First-principles data

crystal	space group	case	expt.	theory	result
tetragonal RhZn₂Al intermetallic	#119	-	-	r2SCAN+SOC	average DOS within approximately ±0.2 eV of the Fermi level 0.313 states/eV per atom; mean Fermi velocity ⟨vF⟩ 6.264 10⁵ m/s
t-elemental selenium	-	biaxially strained by +3% in the (0001) plane	unstrained Se (P3121): band gap 1.85 eV	HSE06+D3(BJ)	computed energy band gap 1.9 eV